Simulation summary

Compound, Symmetry, Case, experimental value, Theory, Remark, Result
Ru2RhAl3, P4/mmm, -, -, r2SCAN+rVV10, doubtful: it includes the strain energy of another functional's geometry, formation enthalpy -0.88 eV/atom
ZrNb2CrC4, R3m, -, -, MACE-MPA-0 (machine-learned potential), -, G_Hill 154.7 GPa; Hill Young's modulus EH 392.5 GPa; C11 468.9 GPa; C12 171.6 GPa; C13 196.4 GPa; C33 479.5 GPa
B3N2P, Fmm2, under 2 GPa, -, r2SCAN+D3(BJ), -, lattice parameter a 2.697 Å; cell length b 6.738 Å; lattice parameter c 14.36 Å; density ρ 2.326 g/cm3; mean nearest-neighbor separation 1.505 Å; shortest P–neighbor distance in the first coordination shell 1.743 Å
Zr2SiC, P63/mmc, cell parameters taken from Zr2GaC, -, MS-PBEl, -, DOS near EF (about ±0.2 eV) 0.342 states/eV per atom
Sr3Sb2P, P-62m, -, -, hybrid DFT (HSE06), -, formation enthalpy -1.10 eV/atom
Cd3Hg2SSe4, R3m, +2% uniaxial strain along [0001], -, hybrid DFT (HSE06), -, calculated bandgap 0.54 eV
C6H10O3, P32, under 8 GPa, "C6H10O3 (P32) at ambient pressure: volume = 8.81 Å³/atom (180 K, diffraction)", SCAN+rVV10, -, mean atomic volume 6.3 Å³/atom
Co2NiSn, P4/mmm, -, -, SevenNet-l3i5 (machine-learned potential), -, C44 85.15 GPa; polycrystalline Poisson's ratio ν (Hill average) 0.332; polycrystalline longitudinal sound velocity 5.075 km/s; polycrystalline transverse sound velocity 2.545 km/s; elastic-constant Debye temperature TD 360.8 K
HfV2SiC4, P3m1, under 4 GPa, -, hybrid DFT (HSE06), -, calculated bandgap 0.00 eV
Ta4AlGa, Cmmm, -, -, DFT (LDA), -, DOS near EF (about ±0.2 eV) 0.891 states/eV per atom
Pt3Ti2CuAl6, Cmmm, -, -, PET-OMat-S (machine-learned potential), -, mean atomic volume 14.9 Å³/atom
Hg8Se3Te5, P3m1, -, -, Stillinger-Weber (force field), without LO-TO splitting, maximum zone-center phonon frequency (no LO-TO splitting) 204 1/cm
PdSiTe, Pca21, +3% biaxial strain parallel to (100), -, DFT (r2SCAN), -, lattice parameter a 6.102 Å; cell length b 6.512 Å; lattice parameter c 6.370 Å; density ρ 6.878 g/cm3; mean nearest-neighbor separation 2.506 Å; shortest Te–neighbor distance in the first coordination shell 2.628 Å
BaCaMg4P4, Cmme, -, -, hybrid DFT (HSE06), -, calculated smallest valence-to-conduction band gap at the same k-point 1.508 eV
BaGa6, Cmcm, -, -, DFT (LDA), doubtful: it includes the strain energy of another functional's geometry, formation enthalpy -0.32 eV/atom
La4H11F, Cm, -, -, DFT (r2SCAN), -, lattice parameter a 16.00 Å; cell length b 3.982 Å; lattice parameter c 6.907 Å; density ρ 4.898 g/cm3; mean nearest-neighbor separation 2.292 Å; lattice parameter β (conventional cell) 115.5 °
TaMoCo5Cu, P4/mmm, -, -, MACE-MPA-0 (machine-learned potential), -, mean atomic volume 12.0 Å³/atom
Nb2Co2GaAs, I-42d, cell parameters taken from Nb2Co2GaSb, -, SCAN, -, calculated bandgap 0.92 eV
CrCoFe6, I4/mmm, -, -, DFT (LDA), doubtful, bulk elastic modulus 251 GPa
Ta7Co6, R-3m, +0.5% biaxial strain in the (0001) plane, -, DFT (r2SCAN), -, lattice parameter a 4.960 Å; lattice parameter c 25.94 Å; density ρ 14.61 g/cm3; mean nearest-neighbor separation 2.543 Å; shortest Co–neighbor distance in the first coordination shell 2.422 Å; longest Co–X distance (X = first-shell neighbor) 3.020 Å
MgHgBeS3, P3m1, -, -, PET-OMAD-S+D3(BJ) (machine-learned potential), -, min. optical phonon freq. at Γ (imag. as negative) 35.86 1/cm
MoPt2, Immm, -, -, HSE12s, -, calculated bandgap 0.00 eV
LiVIrAl, F-43m, -, -, HISS, -, calculated smallest valence-to-conduction band gap at the same k-point 1.323 eV; harmonic average of the effective mass of holes over crystal directions 0.349 m_0
TiNi5, Cmmm, -, -, DFT (r2SCAN), -, mean atomic volume 11.1 Å³/atom
fcc Kr, Fm-3m, -, "electron mass = 0.5 m_e (solid, from Wannier series of methyl iodide impurity, impurity absorption spectra)", mTASK, -, effective mass of electrons 0.49 m_0
PdLi4, Immm, -, -, DFT (r2SCAN), -, calculated bandgap 0.00 eV
Pb2Cr3As2O2, I-4m2, "-3% biaxial strain parallel to (001), zero out-of-plane strain", -, DFT (r2SCAN), doubtful: it relaxed to a cell whose proportions differ from the given one's by over 8%, DOS near EF (about ±0.2 eV) 0.376 states/eV per atom; spin polarization P close to the Fermi level 32.89 %; maximum local spin moment 3.412 μ_B; E(ε) − E(0) 25.75 meV per atom; average in-plane stress (tensile positive) -8.367 GPa
B2Al2P3Sb, Cm, -, -, r2SCANh, -, calculated smallest valence-to-conduction band gap at the same k-point 1.449 eV
In2Ga2GeO8, C2/m, "-3% biaxial strain parallel to (001), zero out-of-plane strain", -, DFT (r2SCAN), -, calculated smallest valence-to-conduction band gap at the same k-point 2.797 eV
TlAlF6, R-3, -, -, WC, -, calculated smallest valence-to-conduction band gap at the same k-point 3.353 eV
Al6BP7, R3m, -, -, GFN1-xTB (tight binding), -, mean atomic volume 20.2 Å³/atom
Y2SbO2, I4/mmm, -, -, DFT (PBEsol), -, formation enthalpy -2.82 eV/atom